Simulation summary

| compound | symmetry | system | method | remark | result | measured |
|---|---|---|---|---|---|---|
| ordered In0.75Ga0.25As0.75Sb0.25 | Pmm2 | - | DFT-LDA | - | mean atomic volume 28 Å3/atom | - |
| Pb2MgSnSe4 | P2/m | +0.75% uniaxial strain along [010] | r²SCAN | - | lattice parameter a 7.295 Å; lattice parameter b 4.248 Å; c lattice constant 7.344 Å; density ρ 6.754 g/cc; average nearest-neighbor distance ⟨dNN⟩ 2.919 Å; minimum first-shell distance around Se 2.832 Å | - |
| antiperovskite PtMn3N | Pm-3m | - | rVV10 | not the ground state | mean atomic volume 12 Å3/atom | volume 12.53 Å³/atom (diffraction) |
| NaIF6 | R-3 | - | AFQMC | - | cohesive energy 2.778 eV/atom | - |